DFT results

compound; space group; case; functional; remark; result; lab value
quadruple perovskite HoCu₃Fe₄O₁₂; -; -; r2SCAN+U; 4f moments left out; "largest site-resolved magnetic moment 3.90 μ_B; μ_0M_s 0.00 T; energetic preference for ferromagnetism over the lowest-lying alternative ordering -201 meV per magnetic atom"; -
La2IrI2; R-3m; -; r2SCAN+D3; -; E_form -1.3 eV per atom; -
mercury(II) sulfate (HgSO₄); C2/c; -; r2SCANh; -; E_form -1.1 eV per atom; HgSO4 (Pmn21): formation enthalpy -707.4 kJ/mol (powder, standard thermochemical table)
Rb2PtTe2; Immm; -; HSE06 hybrid DFT; -; calculated E_g (direct) 2.30 eV; -
LiFeWO₄Cl; P2₁/m; -; r2SCAN+U; -; magnetic moment per atom 0.0 μB/atom; -
BaCaCuMnO₅; P4/nmm; -; r2SCAN meta-GGA; the magnetic order is undecided; magnetic moment per atom 0.0 μB/atom; -
MgZn₂BeTe₄; I4̄; -; r2SCAN meta-GGA; -; electronic part of the relative permittivity at the r²SCAN level 6.83; -
Nb2TeSeBr6; P2; -; r2SCAN+D4; -; volume 30 Å³ per atom; -
WF4; Fmmm; -; r2SCAN+U; -; "ρ_calc 6.66 g/cm³; E_compound − E_competing phases 34 meV atom⁻¹"; -
NbRhBe; P6̄2m; -; r2SCAN meta-GGA; -; E_form -0.5 eV per atom; -
BaCaSn; Pnma; start: r²SCAN; G0W0 from r2SCAN; -; "smallest direct quasiparticle gap from G0W0 on top of r2SCAN 0.81 eV; lowest direct bandgap relative to the fundamental bandgap (one-shot GW from r2SCAN) 0.06 eV"; -
VPS; Pmn2₁; -; r2SCAN meta-GGA; -; "ρ_calc 3.82 g/cm³; crystal binding energy relative to isolated atoms 4.42 eV per atom; DOS at the Fermi level 0.039 per eV per atom"; -